Simulation summary

Formula; Symmetry; measured; Method; Remark; Volume per atom [Å³/atom]
HgZn2S3; P2_1, No. 4; -; r2SCAN; -; 21.5
KInAu2I4; I222, No. 23; -; r2SCAN; -; 39.1
MnPdPt4; C2/m, No. 12; -; PBEsol; not the ground state; 14.7
WMoS3Se; P2/m, No. 10; -; rVV10; -; 19.3
VWB2; Amm2, No. 38; -; r2SCAN; -; 9.7
CdHgMg4S4Se2; Pm, No. 6; -; PET-OMAD-S (machine-learned potential); -; 24.5
CsRb2TcO4; I-42m, No. 121; -; r2SCAN; -; 21.7
La3Au2; Fmmm, No. 69; -; BEEF-vdW; -; 29.7
Ir2NiGe4; C2/m, No. 12; -; PBEsol; -; 16.3
YZr3Cu2; P4mm, No. 99; -; PBEsol; -; 19.7
Bi2MoO6; C2/m, No. 12; Bi2MoO6 (Pca21): volume = 13.59 Å³/atom (diffraction); PBEsol; -; 13.6
K2LaReN4; I-4, No. 82; -; PBEsol; -; 19.9
Ba3CaZn4Sn4; C2/m, No. 12; -; SevenNet-l3i5 (machine-learned potential); -; 30.6
LiMgLa2Rh2Si4; C222, No. 21; -; rev-vdW-DF2; -; 18.3
lanthanum diarsenide; P2_1/c, No. 14; LaAs2 (Cc): volume = 24.90 Å³/atom (295 K, diffraction); LDA; -; 23.9
MgZn2SSe2; Cm, No. 8; -; SevenNet-l3i5 (machine-learned potential); -; 23.5
Ba2UCoO6; Fm-3m; -; GAM; -; 15.3
Zr2Ti3Si4; P2_1/c, No. 14; -; MACE-MPA-0 (machine-learned potential); -; 16.4
layered perovskite potassium tetrafluoronickelate(II); -; volume = 15.06 Å³/atom (diffraction); PBEsol; not the ground state; 14.8
Pt2NiPdS8; P-1, No. 2; -; rVV10; -; 18.2
titanium ditelluride; P6_3mc, No. 186; TiTe2 (P-3m1): volume = 26.76 Å³/atom (diffraction); r2SCAN+D3(BJ); -; 27.5
CaAu2Zn5; Immm, No. 71; -; PBEsol; -; 17.7
Mg3Y3RhAgAu; P-6; -; PBEsol; -; 21.7
RhIn2; Fm-3m, No. 225; -; r2SCAN; -; 21.0
Al10AsP7Sb2; Pm, No. 6; -; PET-OMat-S (machine-learned potential); -; 18.1
Sc6As2PSb3; C2/m; -; MACE-MPA-0 (machine-learned potential); -; 22.6
ScTi3As2; I4mm, No. 107; -; r2SCAN; -; 16.9
Ti3IrCo2; P-3m1, No. 164; -; r2SCAN; -; 14.0
FrCsH2O2; Cm; -; r2SCAN+D3(BJ)-ATM; -; 18.9
Co2Cu4AgAl; Pmm2, No. 25; -; PBEsol; -; 12.1
MgAlFe2Ni4C2; I4/mmm, No. 139; -; PBEsol; -; 10.4
indium dibromide; Pnna, No. 52; -; PET-MAD-S 1.6 (machine-learned potential); -; 36.1